Calculations on CdSe in Fm-3m with optB88-vdW yield a volume of 24.0 Å3/atom. In experiments on CdSe (P63mc), the volume is 28.05 Å³/atom (diffraction).
Calculations on orthorhombic Al4CoCuMn2 in Pmmm, no. 47 with DFT-PBEsol yield a volume of 12.3 Å3/atom.
Calculations on B4P3N in P-43m with DFT-PBE yield a volume of 10.2 Å3/atom.
Calculations on orthorhombic LaSn8Sr in Amm2, no. 38 with MACE-MPA-0 (machine-learned potential) yield a volume of 28.6 Å3/atom.
Calculations on trigonal F3Lu in P-3m1, no. 164 with PET-OMAD-S (machine-learned potential) yield a volume of 14.0 Å3/atom.
Calculations on monoclinic IrPt3Si4 in Cm, no. 8 with DFT-PBEsol yield a volume of 14.6 Å3/atom.
With SevenNet-l3i5 (machine-learned potential), we obtain for monoclinic ordered IrGe0.5Si0.5 in P2_1, no. 4 a volume of 14.9 Å3/atom.
Calculations on LiFeSSe in P3m1 with SevenNet-0 (machine-learned potential) yield a volume of 21.2 Å3/atom.
With PET-OMAD-S (machine-learned potential), we obtain for monoclinic ordered Ga0.75Al0.25P in Cm, no. 8 a volume of 20.2 Å3/atom.
With SevenNet-0 (machine-learned potential), we obtain for monoclinic ordered PtGe0.25Si0.75 in Pm, no. 6 a volume of 15.9 Å3/atom.
With Stillinger-Weber (force field), we obtain for tetragonal ordered CdTe0.5Se0.5 in P-4m2, no. 115 a volume of 30.7 Å3/atom.
With PET-OMat-S (machine-learned potential), we obtain for orthorhombic FeMoP in Pnma, no. 62 a volume of 12.1 Å3/atom.
With MACE-MPA-0 (machine-learned potential), we obtain for tetragonal AlLiSi in P4/nmm, no. 129 a volume of 17.4 Å3/atom. When AlLiSi (F-43m) is measured, the volume is 17.38 Å³/atom (diffraction).
Calculations on monoclinic Cl4Sn in P2/c, no. 13 with SevenNet-0+D3(BJ) (machine-learned potential) yield a volume of 26.9 Å3/atom.
Calculations on SnPb3S4 in Pm-3m with DFT (LDA) yield a volume of 24.1 Å3/atom.
With DFT-PBEsol, we obtain for monoclinic ordered Mg0.5Zn0.5O in Cm, no. 8 a volume of 11.9 Å3/atom.